First-principles data

With CHGNet 0.3.0 (machine-learned potential), we obtain for Be2MgZn2O5 (space group Cm) (-3% biaxial strain in the (001) plane) a strain energy of 8.326 meV per atom and an average in-plane stress (tensile positive) of -4.688 GPa.
Calculations on monoclinic VTaGe₂Si₂ (space group Cm, no. 8) with GGA-PBE yield an average volume per atom of 15 Å^3/atom.
Calculations on BaSrF4 (space group P4/mmm) with mBJ (remark: doubtful) yield a reciprocal of the direction-averaged inverse hole effective mass of 4.235 m0.
With PET-OMAD-S (machine-learned potential), we obtain for orthorhombic PdPtSi₂ (space group Pmn2₁, no. 31) (+1% isotropic strain within the (010) plane) an average volume per atom of 15 Å^3/atom.
Calculations on Ga3N2P (space group P63mc) (at 3 GPa) with r²SCAN yield an average DOS within approximately ±0.4 eV of the Fermi level of 0.049 states/eV per atom.
Calculations on a 2D sheet of BiSbGa₂Te₆ (isotropic in-plane strain of +3%) with HSE06@PBE yield a computed smallest valence-to-conduction band gap at the same k-point of 1.171 eV.
Calculations on orthorhombic ordered Sn₀.₅Ge₀.₅O₂ (space group Immm, no. 71) with GGA-PBEsol (remark: doubtful: it includes the strain energy of another functional's geometry) yield an E − E(Cmmm ordering) of -0.365 meV per atom.
Calculations on Nb3VC3Si (space group P3m1) (-1% uniaxial strain along [1-100]) with r²SCAN yield an average volume per atom of 12 Å^3/atom.
Measurements on WO3 (monoclinic, P21/c) find a formation enthalpy of -842.7 kJ/mol (298 K). Calculations on WO3 (space group P21/c) with GGA-PBEsol yield an E_f of -2.2 eV atom⁻¹.
With PBEsol+U, we obtain for rhombohedral ordered MgS₀.₅Se₀.₅ (space group R3m, no. 160) a computed VBM–CBM gap of 2.6 eV.
Calculations on ScVTe4 (space group P-6m2) with DFT-LDA yield a computed VBM–CBM gap of 0.0 eV.
With GGA-PBEsol, we obtain for rhombohedral HgBa₂B₂O₆ (space group R3̄m, no. 166) a computed VBM–CBM gap of 1.6 eV.
With PBE0, we obtain for trigonal SnSi₅Ge₆ (space group P3m1, no. 156) (-3% isotropic strain within the (0001) plane) a computed VBM–CBM gap of 0.0 eV.
Calculations on tetragonal ordered NaMnP₀.₂₅As₀.₇₅ (space group P4mm, no. 99) (+0.8% isotropic strain within the (100) plane) with GGA-PBEsol (remark: doubtful: the gap is so narrow that the bands may be crossed or inverted) yield a computed VBM–CBM gap of 0.1 eV.
As measured, Co2FeAl (alloy, Pm-3m) has a formation enthalpy of -90 kJ/mol (298 K, high-temperature direct synthesis calorimetry). Calculations on Co2FeAl (space group Cmmm) (Cmmm order with 67% unlike pairs) with PET-OMat-S (machine-learned potential) yield an E_f of -0.3 eV atom⁻¹.
With DFT-LDA, we obtain for monoclinic ordered Ga₀.₅Al₀.₅As₀.₅P₀.₅ (space group Cm, no. 8) (uniaxially strained by +3% along [100], zero transverse strain) a reciprocal of the direction-averaged inverse hole effective mass of 0.200 m0.
Calculations on tetragonal Ni₂PrSb₂ (space group P4/nmm, no. 129) with GGA-PBE yield an a-axis length of 4.488 Å and a unit cell dimension c of 10.03 Å.
Measurements on unstrained PbNb2O6 (R3m) find a volume of 13.62 Å³/atom (diffraction). With r²SCAN, we obtain for PbNb2O6 (space group R3) (+1% biaxial strain in the (0001) plane) an average volume per atom of 14 Å^3/atom.
With GGA-PBE, we obtain for hexagonal MoTiN₂ (space group P6̄m2, no. 187) an average DOS within approximately ±0.2 eV of the Fermi level of 0.335 states/eV per atom and a ⟨vF⟩ of 2.128 10⁵ m/s.
With r²SCAN, we obtain for monoclinic TaHf₂C₃ (space group C2/m, no. 12) (ordered, space group C2/m, 50% unlike pairs) a computed VBM–CBM gap of 0.0 eV.
With rVV10, we obtain for hexagonal GaIn₂ScO₆ (space group P6̄m2, no. 187) an average volume per atom of 13 Å^3/atom.
With PBE+D3(BJ), we obtain for trigonal ordered GaSe₀.₈₇₅S₀.₁₂₅ (space group P3m1, no. 156) (+1% isotropic strain within the (0001) plane) an average volume per atom of 24 Å^3/atom.
With DFT-LDA, we obtain for rhombohedral ordered Al₀.₅In₀.₅GaO₃ (space group R3, no. 146) an average volume per atom of 10 Å^3/atom.
With MACE-MPA-0 (machine-learned potential), we obtain for tetragonal TiCa₂SiO₆ (space group P4/mmm, no. 123) (uniaxially strained by -2.25% along [001], zero transverse strain) a strain energy of 5.553 meV per atom and a uniaxial normal stress (compression negative) of -7.849 GPa.
With rev-vdW-DF2, we obtain for cubic GeS (space group Fm3̄m, no. 225) (same cell size and shape as GeSe) a Hill shear modulus of 36.65 GPa, a Young's modulus E in the Hill approximation of 83.29 GPa, a C11 of 100.3 GPa, a C12 of 7.09 GPa and a C44 of 31.20 GPa.
Calculations on chalcopyrite GaCuSe₂ (+1.5% isotropic strain within the (001) plane) with PET-OMAD-S+D3(BJ) (machine-learned potential) yield a lowest zone-centre optic mode frequency (negative when imaginary) of 55.06 cm-1.
Calculations on Sc2InGaO6 (space group R3) (R3 order with 75% unlike pairs) with MACE-MPA-0 (machine-learned potential) yield an average volume per atom of 12 Å^3/atom.
With GGA-PBEsol, we obtain for a 2D sheet of MnCl₂ (remark: not the ground state) an E_f of -1.1 eV atom⁻¹.
Calculations on tetragonal NaInO (space group P4/mmm, no. 123) (-0.75% isotropic strain within the (001) plane) with GGA-PBE yield an average volume per atom of 17 Å^3/atom.
Calculations on CsTlIF2 (space group Imm2) with r2SCAN+D3(BJ) yield an average volume per atom of 30 Å^3/atom.
Calculations on ilmenite-type MnSnO₃ (at a pressure of 2.5 GPa) with revPBE yield a largest atomic spin magnetic moment of 4.547 μ_B.
Calculations on monoclinic Pt₃TiSi₃Ge (space group Pm, no. 6) with GGA-PBE yield a shortest bond length from Pt to its first coordination sphere of 2.419 Å and a distance from platinum to the furthest atom in its first coordination sphere of 2.939 Å.